Calculated properties

At the DFT (PBE) level, the Sb_Sn defect in Ge5Sn (I-4m2) (substitution level 1/5) shows an a-axis length of 4.194 Å, a cell parameter along the c axis of 17.85 Å, an average distance from the impurity site to the 4 nearest atoms of 2.689 Å and an atomic volume change ΔΩ/Ω0 of 1.018 %.

In experiments on SnO (P4/nmm), the optical gap is 4.2 eV (nanostructure, 1 layer, electron energy-loss onset). At the DFT-LDA level, a two-dimensional (2D) nanosheet of SnO (tin monoxide) (Pmn21) (4-layer-thick film) shows a calculated VBM–CBM gap of 1.49 eV.

According to r2SCAN+SOC, TiTaAl2 (C2/m) has an electronic DOS in a window of about ±0.4 eV centered on the Fermi energy of 0.557 states/eV per atom.

At the DFT (PBEsol) level, the (110) surface of NbCo2Al (P4/mmm) (slab thickness = 3.9 Å) shows a WF of 4.22 eV.

At the DFT (PBEsol) level, a (110) slab of CoAl (cobalt aluminide) (~10 Å thick) shows a calculated VBM–CBM gap of 0.00 eV.

At the SevenNet-0 (machine-learned potential) level, InCu3O2 (R-3m) (remark: doubtful: it relaxed to a cell whose proportions differ from the given one's by over 8%) shows an elastic stiffness coefficient c44 of 7.55 GPa.

According to DFT (PBEsol), the (11-20) surface of In2CS (P3m1) (slab thickness = 3.8 Å) has a mean nearest-neighbour distance of 2.195 Å, a height difference between the highest and lowest nuclei in the film of 2.170 Å and a minimum distance between any two atoms of 2.102 Å.

At the r2SCAN meta-GGA level, the neutral v_V defect in TiVO4 (P1) (36-atom host supercell, chemical potentials taken from the elemental phases) (remark: doubtful: it includes the strain energy of another functional's geometry) shows an E_form of 6.07 eV.

At the r2SCAN meta-GGA level, the (111) surface of Cs2SnI6 (Fm-3m) (20.9 Å film) shows a calculated minimum vertical band gap of 0.652 eV.

According to DFT (PBEsol), the As_S defect in W2SSeTe2 (P3m1) (substitution level 1/4) (remark: doubtful) has a total spin moment ms of the cell of 0.465 μ_B and a maximum site-projected spin moment of 0.116 μ_B.

According to DFT (PBEsol), the (100) surface of In2GaNSb2 (I-4m2) (slab thickness = 6.1 Å) (remark: doubtful: the cell's symmetry or starting geometry may have kept it from a lower structure) has a WF of 4.49 eV.

At the optB88-vdW level, NbWMo2S8 (P-6m2) shows a mean atomic volume of 18.6 Å³ per atom.

At the r2SCAN+D4 level, the neutral V_Zn defect (site 2 of 2) in Cd3Zn2S5 (Cm) (30-atom host supercell, chemical potentials taken from the elemental phases) (remark: doubtful: it includes the strain energy of another functional's geometry) shows an E_form of 4.81 eV.

At the r2SCAN meta-GGA level, the Ga_In defect in chalcopyrite copper indium diselenide (substitution level 1/8) shows an a-axis length of 5.781 Å, a cell parameter along the c axis of 11.60 Å, an average distance from the impurity site to the 4 nearest atoms of 2.460 Å and an atomic volume change ΔΩ/Ω0 of -1.453 %.

At the DFT (PBE) level, the (010) surface of Al5PAs4 (Cm) (8.0 Å film) (remark: doubtful: it includes the strain energy of another functional's geometry) shows a surface energy γ of 0.73 J/m^2.

According to r2SCAN meta-GGA, Zn substituting for Al in YInAlN3 (P3m1) (1 in 9) (remark: doubtful: the moment doesn't fit the electron count, so bands are partly filled on this k-mesh) has a total spin moment ms of the cell of 0.668 μ_B and a maximum site-projected spin moment of 0.062 μ_B.

At the DFT (PBEsol) level, the (10-10) surface of Ga3AlIn2N6 (P31m) (4.9 Å film) shows a valence band maximum below the vacuum level of 5.18 eV.

At the DFT (PBE) level, the Sb_Mg defect in CaMgF4 (Cmmm) (substitution level 1/4) shows an a-axis length of 7.066 Å, a lattice constant b of 7.137 Å, a cell parameter along the c axis of 3.487 Å, an average distance from the impurity site to the 6 nearest atoms of 2.454 Å and an atomic volume change ΔΩ/Ω0 of 6.154 %.

At the HSE06@PBE level, NaBiSeS (I41md) (remark: doubtful: the k-points may have missed a band edge, or a crossing of bands) shows a calculated VBM–CBM gap of 0.93 eV.

At the DFT (PBE) level, the (010) surface of SnGeO4 (Cmmm) (13.3 Å film) shows a valence band maximum below the vacuum level of 7.42 eV.

At the DFT-LDA level, the (010) surface of TaNbO5 (P21/m) (slab thickness = 3.9 Å) shows a CBM depth below vacuum of 4.28 eV.

At the PBEsol+D3 level, a neutral Ag vacancy (8-fold site) in LiAg3O2 (Ibam) (24-atom cell) shows a calculated largest energy gap near the Fermi level of 0.824 eV and a calculated HOMO-LUMO gap of 0.000 eV.

At the rVV10 level, the neutral V_B defect (site 5 of 5) in AlB5N6 (Cm) (36-atom host supercell, chemical potentials taken from the elemental phases) shows an E_form of 8.91 eV.

At the DFT (PBE) level, Ti2PtNiSi2 (Pmc21) shows a ΔHf of -0.94 eV/atom.